Calculated properties

With hybrid DFT (HSE06), we obtain for D03-ordered triiron aluminide (remark: doubtful: it includes the strain energy of another functional's geometry) an E_form of -0.03 eV/atom. In the lab, it shows a formation enthalpy of -78 kJ/mol (assessed experimental data).
With DFT-PBEsol, we obtain for Fe3CuBi2Sb2Te4 (space group Pm) (1 + 1 superlattice) (remark: not the ground state) an E_form of 0.28 eV/atom.
With PET-MAD-S 1.6 (machine-learned potential), we obtain for vanadium aluminum carbide MAX phase an E_form of -0.61 eV/atom. Measurements on it find a formation enthalpy of -188.3 kJ/mol (298 K, from measured equilibrium temperature).
With optB88-vdW, we obtain for CsRbCd₂Sb₂ (space group P4mm) an E_form of -0.45 eV/atom.